Computed values

| compound | space group | method | result | lab value |
|---|---|---|---|---|
| monoclinic IrSi3P3 | #8 | HSE06 | computed E_g^dir 2.52 eV | smallest direct gap = 1.8 eV (powder, diffuse reflectance) |
| cubic He2MnMoF6 | #225 | HSE06 | bandgap calculated with the HSE06 hybrid functional 2.27 eV | - |